* Na4SiCS6 [C2]: PBE0@PBE calculated VBM–CBM gap 3.1 eV
* orthorhombic ZnGeN2 [No. 33], (001) in-plane biaxial strain of -1.2%: DFT-PBE cell length a 5.444 angstrom, lattice parameter b 6.418 angstrom, length of lattice vector c 5.278 angstrom, mass density 5.979 g/cm³, mean nearest-neighbor separation 1.907 angstrom, minimum first-shell coordination distance d_min of Zn 2.032 angstrom [expt.: ZnGeN2 (Pna21): a = 5.467, b = 6.446, c = 5.191 Å (powder XRD, on the paper's own axes)]
* GeSb2Te4, nanosheet, uniaxial ΔL/L0 = -0.5% along the in-plane direction orthogonal to a shortest lattice vector: DFT-PBEsol (remark: doubtful) IP 4.5 eV
* YAlO3 [No. 155], ε_[1-100] = +2.4%, uniaxial: DFT-PBEsol E(ε) − E(0) 4.339 meV atom⁻¹, σ_uniaxial (tensile > 0) 5.072 GPa
* PtMoS4 [No. 10]: WC calculated VBM–CBM gap 0.0 eV
* Ba3HfO5 [No. 140]: DFT-r2SCAN E_form -3.1 eV atom⁻¹
* MoAl5 [No. 182]: MACE-MPA-0 (machine-learned potential) E_form -0.2 eV atom⁻¹
* Sc3InN4 [C2/m], +0.8% biaxial strain in the (100) plane: DFT-PBE cell length a 10.64 angstrom, lattice parameter b 3.265 angstrom, length of lattice vector c 5.637 angstrom, mass density 5.261 g/cm³, mean nearest-neighbor separation 2.252 angstrom, minimum first-shell coordination distance d_min of In 2.346 angstrom
* KScSn2O6 [No. 123]: CHGNet 0.3.0 (machine-learned potential) (remark: without LO-TO splitting) highest phonon wavenumber at q = 0 (without LO–TO splitting) 817 cm⁻¹
* SrI2 [No. 225]: HSE06@PBE calculated VBM–CBM gap 4.0 eV
* WMoAl10 [P312]: PET-OMat-S (machine-learned potential) E_form -0.2 eV atom⁻¹
* Be4La2YScO10 [No. 1], ε_[001] = -1%, uniaxial: DFT-PBEsol E(ε) − E(0) 0.560 meV atom⁻¹, σ_uniaxial (tensile > 0) -1.419 GPa